Calculated properties

compound & symmetry & case & method & remark & result & observed \\
\hline
BeCdSn2Sb4 & I-4 & - & HSE06 & - & average volume per atom 31.2 Å³ per atom & - \\
TiCu2 & Cmcm & - & HSEsol & doubtful: it includes the strain energy of another functional's geometry & energy per atom referenced to the P6/mmm structure -25.54 meV/atom & - \\
ordered CaSe0.5Te0.5 & P-6m2 & - & HSE06 & - & calculated energy band gap 3.13 eV & - \\
NiCo2Cd3 & P4/mmm & - & PBEsol & - & electronic DOS in a window of about ±0.2 eV centered on the Fermi energy 1.333 states/eV per atom; spin polarization near EF -59.21 %; G_Hill 32.30 GPa; Young's modulus (Voigt–Reuss–Hill average) 89.14 GPa; elastic stiffness c11 129.2 GPa; elastic stiffness c12 124.0 GPa & - \\
BAl3P2Sb2 & Cm & - & PET-OMat-S (machine-learned potential) & - & Debye characteristic temperature from elastic data 371.2 K & - \\
calcium metagermanate perovskite & Pnma & under biaxial strain of -1.5% in the (100) plane & HISS & - & calculated minimum direct band gap 5.236 eV & - \\
Pb2Hg4STe5 & P3m1 & - & r2SCAN & - & formation energy from the elements -0.20 eV per atom & - \\
LaYGaSi & F-43m & - & PBEsol+SOC & - & formation energy from the elements -0.55 eV per atom & - \\
MgPbSSe & P4/mmm & - & r2SCAN & - & lowest zone-centre optic mode frequency (negative when imaginary) -138.1 cm^-1 & - \\
KBiSe2 & R3m & at p = 4.5 GPa & HSE06 & - & calculated energy band gap 1.74 eV & KBiSe2 (R-3m): optical gap 1.09 eV (at room temperature, by diffuse reflectance, on a powder) \\
Y2SSe2 & Immm & under biaxial strain of +1.5% in the (100) plane & r2SCAN & - & E_strain 4.517 meV/atom; ⟨σ∥⟩ (tension positive) 1.728 GPa & - \\
Ga3SeS2 & P-1 & - & PET-OMat-S+D3(BJ) (machine-learned potential) & - & formation energy from the elements -0.66 eV per atom & - \\
SrCaNBr & P63mc & - & G0W0+BSE & - & EB of the lowest-lying direct exciton 0.643 eV; optical gap (lowest bright exciton) 3.260 eV; BSE refractive index at 589 nm 2.237 & - \\
CsKBe2Br6 & Cm & under biaxial strain of -0.75% in the (100) plane & PBEsol & - & calculated minimum direct band gap 4.519 eV & - \\
CsRb5OTe2 & Cm & - & HSE06 & doubtful: it includes the strain energy of another functional's geometry & Cs6OTe2–Rb6OTe2 mixing energy (P-3m1 endmembers as reference) 3.608 meV/atom & - \\
SbClBr2 & P1 & - & rVV10 & doubtful: it relaxed to a cell whose proportions differ from the given one's by over 8%; without LO-TO splitting & top zone-centre optical mode 259 cm^-1 & - \\